DFT results

rhombohedral ordered Si0.5Ge0.5 (#166) by PBEsol => V/N 21.5 Å³ per atom
orthorhombic ordered TiNCl0.5Br0.5 (#25) by LDA => V/N 16.5 Å³ per atom
monoclinic ordered Hf0.25Ti0.75Si (#6) by PBE => V/N 15.5 Å³ per atom
monoclinic ordered Hf0.5Zr0.5SSe (#6) by r²SCAN+rVV10 => V/N 24.0 Å³ per atom
hexagonal NaZn2 (#191) by r2SCAN => V/N 18.5 Å³ per atom
tetragonal NbZr2O6 (#139) by PBEsol => V/N 10.6 Å³ per atom
rhombohedral NaHNb2O6 (#146) by LDA => V/N 11.4 Å³ per atom
cubic Ti3Sb (#223), -1.6% [001] uniaxial strain by PBE => V/N 17.6 Å³ per atom; vs experiment: unstrained Ti3Sb (Pm-3n): volume = 17.76 Å³/atom (diffraction)
cubic ordered Hf0.75Ti0.25N (#221) by PBEsol => V/N 10.9 Å³ per atom
rhombohedral Sc2B3N5 (#160) by PET-OMAD-S (machine-learned potential) => V/N 8.8 Å³ per atom
orthorhombic Ge3Si11 (#44) by r2SCAN => V/N 20.7 Å³ per atom
rhombohedral ordered CdSn0.5Ge0.5O3 (#146) by PBEsol => V/N 11.4 Å³ per atom
tetragonal RbMnSb (#129), under biaxial strain of +3% in the (001) plane by PBEsol => V/N 30.6 Å³ per atom; vs experiment: unstrained RbMnSb (P4/nmm): volume = 31.60 Å³/atom (diffraction)
cubic AlSb (#216) by PET-OMat-S (machine-learned potential) => V/N 30.2 Å³ per atom; vs experiment: volume = 28.86 Å³/atom (diffraction)
trigonal ordered In0.5Al0.5N (#156) by LDA => V/N 12.5 Å³ per atom
monoclinic ordered Hf0.25Zr0.25Ti0.5O2 (#12) by MACE-MPA-0 (machine-learned potential) => V/N 11.8 Å³ per atom